## monoclinic SnSi3Ge3C (Cm, no. 8)
r2SCAN results
density: 4.588 g cm⁻³
average nearest-neighbor distance: 2.230 Å
a-axis lattice constant: 12.56 Å
b: 3.762 Å
c lattice constant: 6.730 Å
∠(a, c) of the conventional cell: 99.75 degrees

## orthorhombic AlMo (Pmma, no. 51)
PBEsol results
density: 6.816 g cm⁻³
average nearest-neighbor distance: 2.701 Å
a-axis lattice constant: 4.518 Å
b: 2.713 Å
c lattice constant: 4.888 Å
average nearest-neighbor distance at the 12-coordinate Al site: 2.771 Å

## Sr3As2 (P-3m1)
PBEsol results
density: 4.343 g cm⁻³
average nearest-neighbor distance: 3.130 Å
a-axis lattice constant: 5.206 Å
c lattice constant: 6.722 Å
average nearest-neighbor distance at the 8-coordinate As site: 3.245 Å

## Fr2LuAgBr6 (Fm-3m), -0.75% uniaxial strain along [110]
r2SCAN results
density: 5.698 g cm⁻³
average nearest-neighbor distance: 2.991 Å
minimum first-shell coordination distance d_min of Ag: 2.858 Å
distance from silver to the furthest atom in its first coordination sphere: 2.879 Å
average lateral strain: 0.239 %

## Hf3Sc5In (Imm2)
r2SCAN results
density: 6.987 g cm⁻³
average nearest-neighbor distance: 3.155 Å
a-axis lattice constant: 4.470 Å
b: 9.580 Å
c lattice constant: 9.712 Å
mean interatomic distance between scandium and its 12 nearest neighbouring atoms: 3.200 Å

## trigonal ordered Al0.5Ga0.5N (P3m1, no. 156), superlattice with 3/3 periodicity
r2SCAN results
density: 4.754 g cm⁻³
average nearest-neighbor distance: 1.909 Å
a-axis lattice constant: 3.145 Å
c lattice constant: 15.26 Å
mean interatomic distance between aluminum and its 4 nearest neighbouring atoms: 1.903 Å
mean interatomic distance between gallium and its 4 nearest neighbouring atoms: 1.937 Å

## HfAu4Zn3 (P4/mmm)
r2SCAN results
density: 14.46 g cm⁻³
average nearest-neighbor distance: 2.770 Å

## triclinic ordered MnAs1.5P2.5 (P1, no. 1)
r2SCAN results
density: 5.156 g cm⁻³
average nearest-neighbor distance: 2.271 Å
a-axis lattice constant: 5.256 Å
b: 5.985 Å
c lattice constant: 5.993 Å
mean interatomic distance between phosphorus and its 4 nearest neighbouring atoms: 2.305 Å

## orthorhombic germanium ditelluride (Pbcn, no. 60)
PBEsol results
density: 6.294 g cm⁻³
average nearest-neighbor distance: 2.876 Å
a-axis lattice constant: 5.924 Å
b: 7.495 Å
c lattice constant: 7.791 Å
average nearest-neighbor distance at the 3-coordinate Te site: 2.898 Å

## rhombohedral GaLuCO (R-3m, no. 166)
HSE06 results
density: 8.645 g cm⁻³
average nearest-neighbor distance: 2.079 Å
a-axis lattice constant: 3.410 Å
c lattice constant: 31.21 Å
average nearest-neighbor distance at the 6-coordinate Lu site: 2.358 Å

## antifluorite lithia, uniaxial strain ∥ [001]: +4.5%
r2SCAN results
density: 1.998 g cm⁻³
average nearest-neighbor distance: 2.006 Å
minimum first-shell coordination distance d_min of Li: 2.006 Å
distance from lithium to the furthest atom in its first coordination sphere: 2.006 Å
average lateral strain: -0.295 %
measured: unstrained Li2O (CaF2 type, Fm-3m): density = 2.013 g/cm³

## cubic NbScSr2O6 (Fm-3m, no. 225)
HSE06 results
density: 5.160 g cm⁻³
average nearest-neighbor distance: 2.156 Å
a-axis lattice constant: 8.075 Å
average nearest-neighbor distance at the 12-coordinate Sr site: 2.856 Å

## Rh2Ni2Mg3In (Fmmm)
r2SCAN results
density: 7.260 g cm⁻³
average nearest-neighbor distance: 2.655 Å
a-axis lattice constant: 6.257 Å
b: 8.579 Å
c lattice constant: 8.709 Å
mean interatomic distance between magnesium and its 8 nearest neighbouring atoms: 2.668 Å

## tetragonal Ag2BaS2 (I4_1/amd, no. 141)
HSE06 results
density: 5.105 g cm⁻³
average nearest-neighbor distance: 2.529 Å
a-axis lattice constant: 6.456 Å
c lattice constant: 13.03 Å
average nearest-neighbor distance at the 6-coordinate Ba site: 3.200 Å

## monoclinic Al2Ga2TeSe5 (Cm, no. 8)
r²SCAN+D3(BJ) results
density: 4.967 g cm⁻³
average nearest-neighbor distance: 2.454 Å
a-axis lattice constant: 19.75 Å
b: 3.841 Å
c lattice constant: 6.321 Å
∠(a, c) of the conventional cell: 93.19 degrees

## tetragonal In2S2Se (I4_1md, no. 109)
r2SCAN results
density: 3.961 g cm⁻³
average nearest-neighbor distance: 2.489 Å
a-axis lattice constant: 7.402 Å
c lattice constant: 11.41 Å
mean interatomic distance between selenium and its 2 nearest neighbouring atoms: 2.531 Å

## tetragonal NbRb2F4 (I4/mmm, no. 139)
PBEsol results
density: 4.457 g cm⁻³
average nearest-neighbor distance: 2.326 Å
a-axis lattice constant: 4.250 Å
c lattice constant: 14.02 Å
average nearest-neighbor distance at the 9-coordinate Rb site: 2.959 Å

## NaN3 (C2/m)
r2SCAN results
density: 1.957 g cm⁻³
average nearest-neighbor distance: 1.493 Å
a-axis lattice constant: 6.085 Å
b: 3.629 Å
c lattice constant: 5.176 Å
∠(a, c) of the conventional cell: 105.1 degrees
measured: a = 6.211, b = 3.658, c = 5.323 Å (on the paper's own axes); NaN3 (F5_1, trigonal, R-3m): density = 1.846 g/cm³

## FrRbKNaOBr2 (Imm2)
r2SCAN results
density: 3.958 g cm⁻³
average nearest-neighbor distance: 2.811 Å
a-axis lattice constant: 4.636 Å
b: 5.459 Å
c lattice constant: 18.12 Å
mean interatomic distance between potassium and its 2 nearest neighbouring atoms: 2.730 Å

## tetragonal Pd3AgCa8 (P422, no. 89)
r2SCAN results
density: 3.638 g cm⁻³
average nearest-neighbor distance: 3.070 Å
a-axis lattice constant: 7.182 Å
c lattice constant: 6.619 Å
average nearest-neighbor distance at the 10-coordinate Pd site: 3.132 Å

## orthorhombic Ag5Ir (Cmmm, no. 65)
r2SCAN results
density: 12.17 g cm⁻³
average nearest-neighbor distance: 2.820 Å
a-axis lattice constant: 4.124 Å
b: 12.05 Å
c lattice constant: 4.015 Å
average nearest-neighbor distance at the 12-coordinate Ir site: 2.852 Å

## GeAs2 (Pa-3)
r2SCAN results
density: 5.919 g cm⁻³
average nearest-neighbor distance: 2.468 Å
a-axis lattice constant: 6.297 Å
mean distance between the As site and its first-shell neighbors: 2.378 Å

## orthorhombic Zr3SiSe (Cmcm, no. 63)
r2SCAN results
density: 6.079 g cm⁻³
average nearest-neighbor distance: 2.633 Å
a-axis lattice constant: 3.668 Å
b: 12.45 Å
c lattice constant: 9.113 Å
average nearest-neighbor distance at the 6-coordinate Se site: 2.660 Å

## cubic BiAgMgBa (F-43m, no. 216)
r2SCAN results
density: 6.648 g cm⁻³
average nearest-neighbor distance: 3.386 Å
a-axis lattice constant: 7.819 Å
average nearest-neighbor distance at the 8-coordinate Mg site: 3.386 Å